Computed values

r2SCAN meta-GGA gives Zn₂SiGeP₄ in #6 (1 + 1 superlattice) a V/N of 19.6 A^3/atom. HISS gives TiRhNi₄ in #216 a V/N of 11.6 A^3/atom. r2SCAN meta-GGA predicts that HfZrAl₃ in #9 (2 + 2 superlattice) has a V/N of 18.2 A^3/atom. r2SCAN meta-GGA predicts that Ti₂Pd₂SiGe in #26 (4 + 4 superlattice) has a V/N of 15.1 A^3/atom. GFN1-xTB (tight binding) gives AgCu₂Br₄ in #111 a V/N of 29.1 A^3/atom. rigid-ion Morse (force field) predicts that post-perovskite MgGeO3 in Cmcm has a V/N of 9.4 A^3/atom. Experiment gives MgGeO3 (C2/c) a volume of 10.88 Å³/atom (293 K, diffraction). DFT (PBEsol) gives NaLiPbGeBr6 in R3 a V/N of 29.2 A^3/atom. PET-OMAD-S (machine-learned potential) gives 3C-germanium carbide a V/N of 11.9 A^3/atom.